DFT results

When La₃Ni₄Ga₂ (C2/m, no. 12) is calculated with GGA-PBEsol, the V/N is 18.9 Å3/atom. When La3Ni4Ga2 (C2/m) is measured, the volume is 19.89 Å³/atom (diffraction).
We ran r2SCAN+D3(BJ) on vanadium(III) fluoride (VF₃) (C2/m, no. 12) and found that its D_calc is 3.411 g/cc, its average nearest-neighbour interatomic distance is 1.906 Å, its lattice parameter along the a axis is 5.389 Å, its b is 8.854 Å, its unit-cell parameter c is 4.788 Å and its β (conventional cell) is 113.1 deg. Measurements on VF3 (hexagonal, R-3c) find a density of 3.363 g/cm³.
We ran RS-DDH on digallium pentatelluride (Ga₂Te₅) (I4/m, no. 87) (+3.38% shear strain between [001] and [100]) and found that its calculated direct band gap is 1.530 eV. In experiments on Ga2Te5 (I4/m), the smallest direct gap is 1.36 eV (film, optical absorption corrected for scattering).
When Cs₂TeO₂F₄ (I4/mmm, no. 139) is calculated with GGA-PBEsol, the lowest optical-branch frequency at the BZ center (negative for an imaginary mode) is 38.76 cm-1.
When As₂S₂Se (R3m, no. 160) (-1% biaxial strain in the (0001) plane) is calculated with LAK, the calculated direct band gap is 1.097 eV.
When Ruddlesden-Popper Sr2SnO4 (I4/mmm) (-2% uniaxial strain along [110]) is calculated with HSE, the calculated direct band gap is 4.975 eV, the elastic strain energy is 2.952 meV per atom and the stress along the uniaxial loading direction (positive for tension) is -3.341 GPa. Experimentally, unstrained Sr2SnO4 (Cmce) has an optical gap of 4.6 eV (roughly, at an unstated temperature, by optical absorption).
When B₅N₃As₂ (Cm, no. 8) (+1% biaxial strain in the (001) plane) is calculated with v2-sregTM, the calculated direct band gap is 0.462 eV.
We ran HSE12 on Li3YAs2 (P-3m1) and found that its electron effective mass is 0.32 m0.
When Fe₂CoPtNi₂ (P4mm, no. 99) is calculated with LDA, the bulk modulus is 247 GPa.
We ran r2SCAN-L on Ag₂Cr₃NbS₈ (R3̄m, no. 166) (spins parallel) and found that its calculated bandgap energy is 0.00 eV.
We ran PBEsol+DMFT on Rb₂FeSe₂ (Ibam, no. 72) and found that its calculated bandgap energy is 1.19 eV.
When Pt₂Ge₃ (P6₃/mmc, no. 194) is calculated with rSCAN, the V/N is 17.8 Å3/atom.